[rVV10] SnSeTe in P-3m1, trigonal: volume = 31 Å³/atom
[rVV10] graphite (C) in P63/mmc, hexagonal: volume = 9 Å³/atom; vs expt.: volume 8.82 Å³/atom (diffraction)